First-principles data

Calculations on monoclinic ordered Ge₀.₂₅Si₀.₇₅O₂ [C2] (P = 16 GPa) with GW (G₀W₀@PBE) yield a computed direct band gap of 7.689 eV.

With r2SCAN+rVV10, we obtain for monoclinic AlGaScN₃ [Cc] a computed direct band gap of 3.635 eV.

Calculations on monoclinic AlGa₃InY₃N₈ [Pm] (uniaxial ε_[001] = +3%, ε⊥ = 0) with HSE06@PBE yield a computed direct band gap of 2.492 eV.

Calculations on rhombohedral In₂AlBZrO₆ [R3m] with HSE06@PBE yield a computed direct band gap of 3.255 eV.

Calculations on CaMgZn4As4 [P2/m] with HSE06 yield a computed direct band gap of 0.915 eV.

With revPBE, we obtain for Ta2O5 [Cmmm] (+2.25% biaxial strain in the (001) plane, other dimensions held) a computed direct band gap of 2.846 eV. In the lab, unstrained Ta2O5 (Amm2) shows a band gap of 4.0 eV (powder, diffuse reflectance).

Calculations on hexagonal AlInO₃ [P6₃/mmc] (with the lattice vectors of InGaO₃) with RPBE yield a computed direct band gap of 2.364 eV.

With HSE06@PBE, we obtain for In2GaP3 [Imm2] (-2.4% uniaxial strain along [001]) a computed direct band gap of 1.565 eV.

With B3LYP, we obtain for trigonal MoTiCaO₆ [P312] a computed direct band gap of 4.475 eV.

With PBE0@PBE, we obtain for RbLaF4 [R-3m] (-0.8% biaxial strain in the (0001) plane) (remark: doubtful: the result may have an error that comes from the set-up or the analysis) a computed direct band gap of 11.61 eV.

With HSE06@PBE, we obtain for β-Zr₂N₂S (uniaxial strain ∥ [11̄00]: -3%) a computed direct band gap of 2.917 eV.

Calculations on rhombohedral CdPO₃ [R3] (uniaxial strain ∥ [0001]: +2.4%) with PBE0@PBE yield a computed direct band gap of 3.277 eV.

With HSE06, we obtain for monoclinic BiAgCl₄ [C2/m] a computed direct band gap of 2.906 eV.

Calculations on rock-salt CsCl [Fm-3m] (at 3 GPa) with GW (G₀W₀@LDA) yield a computed direct band gap of 7.720 eV. Measurements on CsCl (Pm-3m) at ambient pressure find a band gap of 8.3 eV.

Calculations on β-cristobalite SiO₂ [Fd3̄m] (biaxially strained by -0.5% in the (111) plane) with PBE0@PBE yield a computed direct band gap of 7.949 eV. In experiments on unstrained SiO2 (P42/mnm), the optical gap is 8.75 eV (single crystal, 290 K, optical absorption threshold).

Calculations on trigonal ordered Mg₂Ge₀.₅Si₀.₅O₄ [P3m1] with PBEsol yield a computed direct band gap of 3.908 eV.